Computed values

Within DFT (LDA), YGa2AlN4 [Pm] is found to have a theoretical band gap of 1.64 eV.
Within PBE+U, Rb2KFe2O4 [Cmcm] is found to have a theoretical lowest unoccupied minus highest occupied band energy on the Brillouin-zone sampling grid (can exceed the band gap, 0 if smaller than 0.1 eV) of 0.68 eV.
Cs₂AgSbBr₆ double perovskite [Fm3̄m] was studied in HSE06@PBE, where its theoretical band gap equals 1.61 eV. As measured, it has a band gap of 1.64 eV (double perovskite, indirect).
PbCuO₂ [P4/mmm] was studied in DFT (LDA), where its DOS within ~0.2 eV of EF equals 0.341 states/eV per atom and its mean Fermi velocity ⟨vF⟩ equals 4.679 10⁵ m/s.
Within PET-OMat-S (machine-learned potential), Sr₂NiOsO₆ [P4/mmm] is found to have a lowest q = 0 optical phonon frequency ν_opt (minus sign if imaginary) of -117.9 cm-1.
Within DFT (r2SCAN), MoWN₂ [P6̄] is found to have an atomic volume of 10.9 Å³/atom.
CeAgSn [P6₃mc] was studied in SevenNet-l3i5 (machine-learned potential), where its atomic volume equals 25.6 Å³/atom.
YbMn₂Sb₂ [P3̄m1] (biaxially strained by -2% in the (0001) plane) was studied in DFT (PBEsol), where its atomic volume equals 23.3 Å³/atom. When unstrained YbMn2Sb2 (P-3m1) is measured, the volume is 26.35 Å³/atom (diffraction).